DFT results

[LDA] BiSF [P3m1]: theoretical band gap Eg = 1.45 eV
[r2SCAN] AgAlSe2 [P-4m2], under biaxial strain of -3% in the (001) plane: theoretical band gap Eg = 1.40 eV; vs expt.: unstrained AgAlSe2 (I-42d): band gap = 2.55 eV
[LDA] Sc3CoPt2 [P4/mmm], at 4 GPa: theoretical band gap Eg = 0.00 eV
[B3PW91] C4Cl4S3 [P-1], P = 2 GPa: theoretical band gap Eg = 3.30 eV
[GW (G0W0@r2SCAN)] AuBr3 [P21/c], on the lattice of AuCl3: theoretical band gap Eg = 1.34 eV
[r2SCAN] YAg [Cmcm]: theoretical band gap Eg = 0.00 eV; vs expt.: YAg (B2 (CsCl type), Pm-3m): band gap = 0 eV (a metal, no gap)
[r2SCAN] Ca2HgO3 [P-3m1]: theoretical band gap Eg = 1.61 eV
[HSE06] HfMoCo2Si4 [Pmmm]: theoretical band gap Eg = 0.00 eV
[rev-vdW-DF2] Mo3VS8 [P-6m2], +1.5% biaxial strain in the (0001) plane, other dimensions held: theoretical band gap Eg = 0.00 eV
[HSE06] LiSc2BiO6 [R3], (0001) plane strained biaxially by -2.25%, remaining dimensions unchanged: theoretical band gap Eg = 4.13 eV
[mBEEF] Pt3Ni3Mg2 [Pmmm]: theoretical band gap Eg = 0.00 eV
[HSE03] LaBiH2I4 [C2/m]: theoretical band gap Eg = 2.22 eV
[WC] Hg4S3Se [P3m1]: theoretical band gap Eg = 0.00 eV
[LDA] TiNiCu2 [P21/m], +1% biaxial strain in the (001) plane: theoretical band gap Eg = 0.00 eV
[LDA] C10H6Ga2F4N4 [C2/m], -1.5% uniaxial deformation along [001]: theoretical band gap Eg = 3.72 eV
[WC] Mo3CrAl2C2 [P3m1], +6.75% shear deformation between [1-100] and [11-20]: theoretical band gap Eg = 0.00 eV